Simulation summary

* SiGe5N8 (R-3m): PBE ΔHf -0.21 eV atom⁻¹
* AgIn5Te8 (C2): PET-OMat-S+D3(BJ) (machine-learned potential) ΔHf -0.26 eV atom⁻¹; vs measured: AgIn5Te8 (P-42m): formation enthalpy = -0.375 eV per atom (at 298 K, by electromotive force measurements)
* ordered InTe0.5S0.5 (Fmmm), +3.6% shear strain between [100] and [010]: MACE-MPA-0 (machine-learned potential) strain energy per atom 0.299 meV/atom, shear stress 0.131 GPa
* ordered GaSe0.75S0.25 (P3m1), -2% biaxial strain in the (0001) plane: PBE+D3(BJ) lattice strain perpendicular to the (0001) planes 1.242 %
* Sc2GaN3 (scandium gallium nitride) (I4/mmm), on the lattice of Sc2InN3: PBE theoretical band gap Eg 0.60 eV
* Au2P3 (C2/m), +4.5% uniaxial strain along [001], other dimensions held: HSE06 theoretical band gap Eg 0.26 eV
* Hg3SeTe2 (P3m1), -1.2% uniaxial strain along [0001]: LDA average volume per atom 31.8 A^3/atom
* Pd: PW91 incompressibility 169 GPa; vs measured: bulk modulus = 190 GPa (powder, X-ray diffraction in a diamond anvil cell to 80 GPa)
* ordered In0.5Al0.5N (P3m1), -3% uniaxial strain along [0001]: r2SCAN theoretical minimum direct band gap 1.218 eV; vs measured: In0.5Al0.5N (alloy, wurtzite, P63mc): optical gap = 2.56 eV (film, sputtered on sapphire, degenerate n-type 10^20-10^21 cm-3, Burstein-Moss shifted)
* KNaAgI3 (Pmm2): PBE electron effective mass 0.30 m_e
* ordered Hf0.2Ti0.8N (I4/m), -3% biaxial strain in the (100) plane: WC theoretical band gap Eg 0.00 eV
* Mg2AsF (R-3m), at 10 GPa: PBEsol average volume per atom 14.4 A^3/atom
* NaCuS (sodium copper sulfide) (P4/nmm), +2% biaxial strain in the (001) plane: LDA average volume per atom 16.0 A^3/atom
* TiSnS4, sheet, +3% uniaxial strain along a shortest lattice vector: PBE length of lattice vector a 3.656 Å, b 6.248 Å, average nearest-neighbor distance ⟨dNN⟩ 2.495 Å, vertical height h between the lowest and highest atoms 2.875 Å, smallest first-neighbour distance of titanium 2.477 Å, maximum distance from Ti to its first-shell neighbors 2.482 Å
* Ta5WC6 (tantalum tungsten carbide) (C2/m): PBEsol crystal density 14.81 g/cm3, average nearest-neighbor distance ⟨dNN⟩ 2.208 Å, length of lattice vector a 5.425 Å, b 9.392 Å, c lattice constant 5.419 Å, lattice angle β of the conventional cell 109.5 °
* ReMoS2Se2, 2D slab, +1% biaxial strain in its plane: PBE (remark: doubtful) WF 4.06 eV